Computed values

Formula & Space group & System & Functional & Remark & Result & experiment \\
\hline
SnSi3C4 & P3m1 & ε_biax = -1.5% in the (0001) plane & PBE0 & - & calculated Eg^dir 4.200 eV & - \\
CoPt2NiSi4 & Pm & ε_biax = +3% in the (001) plane & PET-OMat-S (machine-learned potential) & - & elastic strain energy 20.59 meV/atom; mean in-plane stress (negative in compression) 7.719 GPa & - \\
NbCo2Ni & P4/mmm & - & r2SCAN & - & calculated VBM–CBM gap 0.00 eV & - \\
titanium orthosilicate & C2221 & with the lattice vectors of GeSiO4 & PBE & - & nearest-neighbor distance averaged over all atoms 1.672 Å & - \\
GeSi3 & Cm & -1.5% uniaxial strain along [100] & MACE-MPA-0 (machine-learned potential) & - & volume per atom 20.9 Å3/atom & - \\
NiCu2 & I4/mmm & - & revPBE & doubtful & electronic DOS in a window of about ±0.2 eV centered on the Fermi energy 0.691 states/eV per atom & - \\
Sn3Si5 & P-43m & - & SCAN & - & calculated VBM–CBM gap 0.72 eV & - \\
Mn3IrN & Pm-3m & ε_biax = +1% in the (001) plane & PBEsol & doubtful & volume per atom 10.4 Å3/atom & unstrained Mn3IrN (Pm-3m): volume = 11.98 Å³/atom (diffraction) \\
GeAsSe & - & two-dimensional crystal & r2SCAN & - & formation energy -0.19 eV per atom & - \\
BaSrPb2O6 & P4/mmm & - & r2SCAN & - & volume per atom 15.5 Å3/atom & - \\
SnGe3Se2Te2 & Pm & - & LDA & - & volume per atom 24.8 Å3/atom & - \\
TiTaNbMo3 & Cmm2 & +2.25% shear deformation between [001] and [010] & PBE & - & electronic DOS in a window of about ±0.2 eV centered on the Fermi energy 0.961 states/eV per atom & - \\